Computed values

Q: What does HISS give for L12 TiPd3 (under biaxial strain of +1.5% in the (111) plane)?
A: The mean atomic volume is 14.9 Å³/atom.
When unstrained TiPd3 (Pm-3m) is measured, the volume is 13.94 Å³/atom (diffraction).

Q: What does SG4 give for tetragonal Sc2ZnGa (space group P4/mmm, tetragonal)?
A: The lowest zone-center optical phonon frequency (negative if imaginary) is 63.64 cm⁻¹.

Task: estimate the vdW-DF3-opt1 result for tetragonal Sc4PdAg3 (space group P4/mmm, tetragonal).
Answer: electronic density of states near the Fermi level (within about 0.2 eV) 0.834 states/eV per atom

Q: What does GAM give for tetragonal CuZnSn2Sb4 (space group I-4, tetragonal) (P = 4.5 GPa)?
A: The mean atomic volume is 30.3 Å³/atom.

Q: What does r2SCAN-L give for Cd2MgSeTe2 (space group Imm2)?
A: The mean atomic volume is 32.3 Å³/atom.

Task: estimate the r2SCAN+SOC result for tetragonal Zr2NbAu (space group P4/mmm, tetragonal).
Answer: electronic density of states near the Fermi level (within about 0.2 eV) 0.978 states/eV per atom

Task: estimate the r2SCAN+rVV10 result for tetragonal WPtNi2 (space group I-4m2, tetragonal).
Answer: mean atomic volume 12.7 Å³/atom

Q: What does r²SCAN give for monoclinic Cd5ZnSe2S2Te2 (space group Cm, monoclinic)?
A: The directional harmonic mean hole mass ⟨1/mh*⟩⁻¹ is 0.313 m_e, the largest normal-mode wavenumber at the simulation cell's Brillouin-zone center is 286.8 cm⁻¹ and the mixing energy relative to Cd5ZnSe4Te2 and Cd5ZnS4Te2 in the Cm structure is -0.154 meV per atom.

Task: estimate the r²SCAN result for orthorhombic KVBr5Cl (space group Imm2, orthorhombic).
Answer: mean atomic volume 32.2 Å³/atom

Task: estimate the vdW-DF3-opt1 result for rhombohedral Si3Te4 (space group R-3m, rhombohedral) (remark: doubtful).
Answer: electronic density of states near the Fermi level (within about 0.2 eV) 0.419 states/eV per atom

Task: estimate the GGA-PBEsol result for cubic MgTiIrIn (space group F-43m, cubic).
Answer: electron effective mass m* 1.95 m_e

Task: estimate the r²SCAN result for orthorhombic ordered Sc0.5In0.5ZrN2 (space group Cmmm, orthorhombic).
Answer: electronic density of states near the Fermi level (within about 0.2 eV) 0.234 states/eV per atom

Task: estimate the LDA result for orthorhombic ordered Mg0.25Cd0.75S0.5Se0.5 (space group Fmm2, orthorhombic).
Answer: directional harmonic mean hole mass ⟨1/mh*⟩⁻¹ 0.279 m_e

Task: estimate the r²SCAN result for rhombohedral TiTaCN (space group R-3m, rhombohedral).
Answer: mean atomic volume 10.4 Å³/atom

Task: estimate the r²SCAN result for ZrIrCoAl (space group F-43m).
Answer: mean atomic volume 15.1 Å³/atom

Q: What does r2SCAN+SOC give for hexagonal ScLu3Zr2 (space group P-62m, hexagonal)?
A: The electronic density of states near the Fermi level (within about 0.2 eV) is 1.359 states/eV per atom.

Q: What does vdW-DF give for BaLaZn2Ge2 (space group P-3m1)?
A: The electronic density of states near the Fermi level (within about 0.2 eV) is 0.500 states/eV per atom.

Task: estimate the LDA result for hexagonal lithium peroxide (space group P63/mmc, hexagonal) (remark: without LO-TO splitting).
Answer: highest-frequency Γ mode without LO–TO splitting 850 cm⁻¹
Experiment gives it a highest zone-centre phonon of 790 cm⁻¹ (powder, Raman).

Task: estimate the optB88-vdW result for CoGe (space group Pnma).
Answer: electronic density of states near the Fermi level (within about 0.4 eV) 0.858 states/eV per atom

Task: estimate the LDA result for rhombohedral Sc2NS (space group R-3m, rhombohedral).
Answer: computed energy band gap 0.00 eV

Task: estimate the GGA-PBEsol result for CuAgSiSe3 (space group P21).
Answer: electron effective mass m* 0.08 m_e

Q: What does HSE06 give for rocksalt strontium oxide (space group Fm-3m, cubic) (under biaxial strain of +0.8% in the (001) plane)?
A: The computed energy band gap is 4.72 eV.
When unstrained SrO (Fm-3m) is measured, the band gap is 5.7 eV.

Q: What does BEEF-vdW give for Nb2CN (space group I41/amd)?
A: The computed energy band gap is 0.00 eV.

Q: What does GGA-PBEsol give for cubic InYAuAg (space group F-43m, cubic)?
A: The formation energy is -0.59 eV per atom.

Q: What does AM05 give for magnesium scandium selenide spinel?
A: The formation energy is -1.54 eV per atom.

Task: estimate the GGA-PBEsol result for cubic YbNi4Cd (space group F-43m, cubic) (under biaxial strain of -1% in the (111) plane).
Answer: lowest zone-center optical phonon frequency (negative if imaginary) 128.1 cm⁻¹

Task: estimate the r²SCAN result for trigonal CoCu2Pd2 (space group P3m1, trigonal) (P = 16 GPa).
Answer: lowest zone-center optical phonon frequency (negative if imaginary) 107.5 cm⁻¹

Q: What does BEEF-vdW give for trigonal ZrSn2Te6 (space group P-31m, trigonal) (remark: doubtful: it relaxed to a cell whose proportions differ from the given one's by over 8%; without LO-TO splitting)?
A: The highest-frequency Γ mode without LO–TO splitting is 174 cm⁻¹.

Task: estimate the r²SCAN result for trigonal SrMgRh2Ge2 (space group P-3m1, trigonal) (cell parameters taken from CaMgRh2Ge2).
Answer: resistivity ρ at 300 K 17.7 μΩ·cm

Task: estimate the HSE06+D3 result for cubic silicon tetrafluoride (space group I-43m, cubic) (P = 6 GPa).
Answer: unit-cell parameter a 4.934 Å, theoretical density 2.878 g cm⁻³, mean nearest-neighbor separation 1.558 Å, minimum first-shell coordination distance d_min of Si 1.558 Å and d_max from Si to its first coordination shell 1.558 Å
Measurements on SiF4 (cubic, I-43m) at ambient pressure find a = 5.421 Å and a density of 2.12 g/cm³.

Task: estimate the evGW0@r2SCAN result for hexagonal SrLiSb (space group P-6m2, hexagonal) (cell parameters taken from SrLiBi).
Answer: computed lowest direct bandgap 1.891 eV

Q: What does HISS give for orthorhombic Fr3CsPt2H4 (space group Amm2, orthorhombic) (under biaxial strain of +1.5% in the (100) plane)?
A: The computed energy band gap is 2.23 eV.